When La (P63/mmc) is measured, the cohesive energy is 4.38 eV per atom (standard sublimation enthalpy). dhcp lanthanum metal was studied in r²SCAN, where its crystal cohesive energy equals 3.93 eV/atom.
Measurements on NaVO3 (Cc) find a volume of 13.74 Å³/atom (diffraction). Within revPBE+D3, alpha-sodium vanadium trioxide [C2/c] is found to have an atomic volume of 14 Å^3/atom.
Within r2SCAN+rVV10, lithium strontium hexafluoroaluminate (LiSrAlF6) [P-31c] is found to have a bulk elastic modulus of 68 GPa.
In the lab, Ti (P63/mmc) shows a = 2.95, c = 4.683 Å (293 K). α-Ti [P63/mmc] was studied in r2SCAN0, where its lattice parameter along the a axis equals 2.925 Å and its cell length c equals 4.630 Å.
As measured, ScN (Fm-3m) has a smallest direct gap of 2.1 eV (rock-salt). rock-salt scandium(III) nitride was studied in PBE0, where its calculated direct gap Eg^dir equals 2.65 eV.
When Cu3N (cubic anti-ReO3, Pm-3m) is measured, the highest zone-centre phonon is 629.1 cm⁻¹ (film, FTIR reflectivity and transmissivity). Within vdW-DF2, Cu3N [Pm-3m] (remark: without LO-TO splitting) is found to have an ω_max(Γ) of 542 cm⁻¹.
As measured, BaZrO3 (Pm-3m) has a highest zone-centre phonon of 516 cm⁻¹ (cubic perovskite, single crystal, infrared reflectivity with Kramers-Kronig analysis). Within optB88-vdW, cubic barium zirconium oxide [Pm-3m] (remark: without LO-TO splitting) is found to have an ω_max(Γ) of 496 cm⁻¹.
C14 ScFe2 was studied in r2SCAN+D3, where its site-resolved spin magnetic moment of Sc equals 0.72 μ_B and its site-resolved spin magnetic moment of Fe equals 2.44 μ_B.
In experiments on MgAl2O4 (Fd-3m), the bulk modulus is 196.2 GPa. Within HSE06+D3, magnesium aluminium oxide spinel [Fd-3m] is found to have a bulk elastic modulus of 212 GPa.
In experiments on MgSiO3 (R-3), the C33 is 382 GPa (ilmenite structure, 298 K), the C44 is 106 GPa (ilmenite, single crystal) and the C66 is 152 GPa (ilmenite, single crystal). Within B3LYP, akimotoite (magnesium metasilicate) is found to have an elastic constant C33 of 363 GPa, an elastic constant C44 of 96.3 GPa and an elastic constant C66 of 152 GPa.
Experimentally, Li2BeF4 (R-3) has a = 13.19, c = 8.87 Å (H1_3 type). dilithium tetrafluoroberyllate (Li2BeF4) [R-3] was studied in LDA, where its lattice parameter along the a axis equals 13.020 Å and its cell length c equals 8.703 Å.
B2 TiCo [Pm-3m] was studied in optB88-vdW (remark: in its own antiferromagnetic order), where its net magnetization equals 0.0 Bohr magnetons per atom.